[B3LYP] NaBaP3O9 (space group P212121): atomic volume = 14.8 Å3/atom; vs experiment: volume = 14.02 Å³/atom (diffraction)
[MS2] Pd2Si (space group P-62m): lattice parameter along the a axis = 6.463 Å, lattice parameter c = 3.455 Å; vs experiment: a = 6.49, c = 3.43 Å (C22)
[r2SCAN0] sulvanite Cu3NbS4 (space group P-43m): computed smallest valence-to-conduction band separation at the same k-point = 4.04 eV
[BLYP] La3Ni (space group Pnma): lattice parameter along the a axis = 7.325 Å, lattice parameter b = 10.561 Å, lattice parameter c = 6.751 Å
[r2SCAN0] SrGa₂O₄ (space group P2₁/c): heat of formation = -2.50 eV atom⁻¹
[HSEsol] rock-salt LiCl (space group Fm-3m): compression modulus = 36 GPa; vs experiment: bulk modulus = 29.8 GPa (rocksalt, 298 K, isothermal, from compiled compressibilities)
[r2SCAN meta-GGA] H₃PO₄ (space group P2₁/c): cohesion energy = 4.33 eV atom⁻¹; vs experiment: cohesive energy = 3243.3 kJ/mol (enthalpy of atomisation at 298.15 K)
[r2SCAN meta-GGA] chalcopyrite AgAlS2 (space group I-42d): lattice parameter along the a axis = 5.732 Å, lattice parameter c = 10.340 Å; vs experiment: a = 5.707, c = 10.28 Å (chalcopyrite, 298 K)
[AM05] stannite Cu₂ZnGeSe₄: lattice parameter along the a axis = 5.569 Å, lattice parameter c = 11.125 Å; vs experiment: a = 5.62, c = 11.06 Å (stannite)
[HSE06 hybrid DFT] GdFeO3-type BaZrS₃, using the r2SCAN-rVV10 relaxed structure: computed band gap Eg = 1.80 eV; vs experiment: band gap = 1.83 eV (distorted perovskite, powder, diffuse reflectance and transmittance)
[rVV10] TiAu2 (space group I4/mmm): lattice parameter along the a axis = 3.485 Å, lattice parameter c = 8.719 Å; vs experiment: a = 3.43 Å
[r2SCAN0] demicheleite-(I) (BiSI) (space group Pnma): atomic volume = 32.4 Å3/atom; vs experiment: volume = 29.62 Å³/atom (diffraction)
[HISS] tetragonal LaOCl (space group P4/nmm), at the r²SCAN equilibrium geometry: computed band gap Eg = 6.39 eV
[RPBE] hambergite (Be₂(BO₃)(OH)): atomic volume = 8.9 Å3/atom; vs experiment: volume = 8.26 Å³/atom (diffraction)
[B3LYP] RhSn2 (space group I4/mcm): lattice parameter along the a axis = 6.561 Å, lattice parameter c = 5.744 Å; vs experiment: a = 6.41, c = 5.656 Å (C16, phase stable above 500 C)
[B3LYP] Tl₂SnS₃ (space group C2/m): computed smallest valence-to-conduction band separation at the same k-point = 2.15 eV; vs experiment: band gap = 1.44 eV (monoclinic)
[G0W0@HSE06] TeI₄ (space group I4₁/amd), using the r2SCAN-rVV10 relaxed structure: computed band gap Eg = 2.77 eV
[optB88-vdW] monoclinic WO₂: lattice parameter along the a axis = 5.602 Å, lattice parameter b = 4.932 Å, lattice parameter c = 5.701 Å, interaxial angle β = 120.58 degrees; vs experiment: a = 5.575, b = 4.9, c = 5.663 Å (polycrystal, powder X-ray diffraction, on the paper's own axes)
[B3LYP] Na₂SO₄-V (remark: of the electrons alone, at long wavelengths): index of refraction = 1.46, optical birefringence = 0.0145; vs experiment: refractive index = 1.48 (thenardite, at 589 nm, mean index), size of the birefringence = 0.013 (thenardite)
[r2SCAN0] brannerite-type MgV₂O₆: atomic volume = 11.2 Å3/atom; vs experiment: volume = 11.28 Å³/atom (diffraction)
[BEEF-vdW] Na₂SiO₃ (space group Cmc2₁): atomic volume = 13.3 Å3/atom; vs experiment: volume = 12.58 Å³/atom (diffraction)
[B3LYP] B1 PbSe: computed band gap Eg = 1.44 eV; vs experiment: band gap = 0.26 eV (halite, 298 K)
[r2SCAN+D3] Ba₂BiFeS₅ (space group Pnma): longitudinal elastic wave velocity = 3.59 km s⁻¹, transverse speed of sound = 2.06 km s⁻¹, Debye temperature = 225 K
[BLYP] NaInO₂ (space group R3̄m): computed band gap Eg = 1.84 eV; vs experiment: band gap = 3.9 eV (powder)
[PBE0] CrB-type NbB: heat of formation = -0.96 eV atom⁻¹
[r2SCANh] rutile NiF₂ (space group P4₂/mnm): elastic constant C33 = 229 GPa, elastic constant C44 = 46.3 GPa, elastic constant C66 = 106 GPa; vs experiment: C33 = 220.8 GPa (300 K, ultrasonic pulse superposition), C44 = 46.5 GPa (300 K, ultrasonic pulse superposition), C66 = 99.4 GPa (300 K, ultrasonic pulse superposition)
[r2SCAN0] beta-FeB: heat of formation = -0.15 eV atom⁻¹; vs experiment: formation enthalpy = -17 kcal/mol (298 K)
[HSE06 with spin-orbit coupling] zinc-blende AlAs, at the r²SCAN equilibrium geometry: computed band gap Eg = 1.99 eV; vs experiment: band gap = 2.17 eV (300 K, indirect)
[BLYP] CrF₂ (space group P2₁/c) (remark: in its own antiferromagnetic order): magnetic moment = 0.00 μB per atom
[HSE06+D3] perovskite SrGeO₃: heat of formation = -2.44 eV atom⁻¹
[HISS] PbVO2(SeO3)F (space group Pbca), on the r2SCAN structure: computed smallest valence-to-conduction band separation at the same k-point = 4.55 eV
[r2SCAN+rVV10] fcc Ir (space group Fm3̄m): cohesion energy = 7.60 eV atom⁻¹; vs experiment: cohesive energy = 6.9 eV per atom (heat of sublimation)